Computed values

GeBi2S2Te2 (space group Pmm2), 0.5 GPa by r2SCAN → V/N 30.5 Å³ per atom
barium hafnium sulfide (BaHfS3) (space group R-3) by revTPSS → V/N 26.5 Å³ per atom
D1a WNi4, ε_[110] = -1.2%, uniaxial by r2SCAN → V/N 11.3 Å³ per atom [measured: unstrained WNi4 (I4/m): volume 11.67 Å³/atom (diffraction)]
Ta3Mo4 (space group I4/mmm) by PET-OMat-S (machine-learned potential) → V/N 16.7 Å³ per atom